Computed values

compound, space group, system, expt., functional, remark, result
cubic AgFe₃, #221, -, -, LDA, doubtful: it includes the strain energy of another functional's geometry, energy of formation 0.40 eV/atom
MgZnO2, P-4m2, -, -, r2SCAN, -, shear modulus (Hill average) 45.89 GPa; Young's modulus (Hill average) 123.8 GPa; energy of mixing from ZnO and MgO in the F-43m structure -10.90 meV/atom
rhombohedral TaLi₂SbO₆, #148, -, -, PBE, -, volume 10.8 Å³/atom
monoclinic Ti₆CN₅, #12, "(100) surface, 13.6 Å thick layer", -, PBEsol, -, computed band gap 0.00 eV
zinc blende boron monophosphide, #216, "Si substitutional on P, 1 of 27 replaced", -, PBEsol, -, lattice constant a 4.525 Å; mean distance from the doped site to its 4 nearest neighbours 2.007 Å; change in volume per atom 0.276 %
trigonal scandium(III) oxide, #164, -, Sc2O3 (Ia-3): band gap 6.3 eV, HSE06, -, computed smallest direct gap 5.707 eV
tetragonal CuAg₂NaI₄, #111, -, -, PBE, -, energy of formation -0.56 eV/atom
trigonal zinc silicon nitride, #156, "(112̄0) surface, 9.1 Å thick layer", -, PBEsol, -, surface energy 1.14 J/m2
ScInN2, P3m1, -, -, LDA, -, computed smallest direct gap 1.657 eV
monoclinic ordered WS₁.₂Se₀.₈, #8, -, -, LDA, -, computed widest gap near the Fermi level 0.854 eV; computed gap between filled and empty levels 0.854 eV
GaCsS₂-mC16, #15, -, volume 30.83 Å³/atom (diffraction), PBEsol, -, volume 30.3 Å³/atom
Hf2Ti2NbC3N2, Imm2, -, -, PBE, -, computed band gap 0.00 eV
face-centered cubic iridium, -, "(001) surface, 9.7 Å thick layer", -, PBE, -, mean distance to the nearest neighbour 2.677 Å; distance between the film's outermost nuclei 7.573 Å; shortest distance between two atoms 2.662 Å
monoclinic IrTiHf₂Si₄, #6, -, -, r2SCAN, -, density of states within about 0.4 eV of the Fermi level 0.430 states/eV per atom
orthorhombic NiCoFe₂B₂, #42, "(110) surface, 3.6 Å thick layer", -, PBE, -, net moment 1.00 μB/atom
WTa, -, "slab model of the (010) surface, slab thickness ca. 9 Å, Miller indices {110} referred to the underlying cubic lattice", -, PBE, -, work function 4.77 eV
beta-quartz silicon dioxide, -, -, "SiO2 (alpha, P3121): formation enthalpy -910.94 kJ/mol (298 K)", r2SCAN, doubtful: it includes the strain energy of another functional's geometry, energy of formation -3.05 eV/atom
trigonal NbGeCSi, #156, -, -, PBE, -, density of states within about 0.2 eV of the Fermi level 0.363 states/eV per atom; mean Fermi velocity 5.643 10⁵ m/s
monoclinic ordered Ge₁.₅Si₁.₅N₄, #6, "In substitutional on Si (site 2 of 3), 1 of 6 replaced", -, SevenNet-l3i5+D3(BJ) (machine-learned potential), -, substitution energy 5.26 eV
Al4N3P, Amm2, -, -, r2SCAN, -, density of states within about 0.4 eV of the Fermi level 0.046 states/eV per atom
InGa2Al2As5, Imm2, "(010) surface, 4.0 Å film", -, TPSS, -, computed band gap 1.53 eV
monoclinic TiZrHf₂S₈, #12, "2D sheet, layer number N = 1", -, PBE+D3(BJ), -, energy of formation -1.51 eV/atom
rhombohedral Zn₃BeS₃Se, #160, "(112̄0) surface, 5.6 Å thick layer", -, LDA, -, computed band gap 2.22 eV
rhombohedral BiSbTe₃, #160, "2D sheet, layer number N = 1", -, r2SCAN+D4, -, computed smallest direct gap 1.192 eV